Simulation summary

Ti₅Al₂C₃ MAX phase, +1% (0001) biaxial strain by LDA -> volume 12.8 Å³ per atom
ZnLa2P2Te in P-6m2 by PBE -> volume 33.6 Å³ per atom
GaAlSb₂ in #8, -1.5% uniaxial strain parallel to [010] by PET-OMat-S+D3(BJ) (machine-learned potential) -> volume 28.8 Å³ per atom
Cu₂GaAlSe₄ in #82, -1.5% uniaxial strain parallel to [001] by MACE-MPA-0 (machine-learned potential) -> volume 22.4 Å³ per atom
HfGeO₄ (hafnium germanate) in #88, +0.75% uniaxial strain parallel to [110] by PBE -> volume 10.7 Å³ per atom [experiment: unstrained HfGeO4 (I41/a): volume = 10.34 Å³/atom (diffraction)]
LiZnFeF₆ in #163 by PBE+U -> volume 11.3 Å³ per atom
CaCu5-type YNi₅ by MACE-MPA-0 (machine-learned potential) -> volume 13.7 Å³ per atom [experiment: volume = 13.58 Å³/atom (diffraction)]
VTiO₄ in #65 by PBE -> volume 10.3 Å³ per atom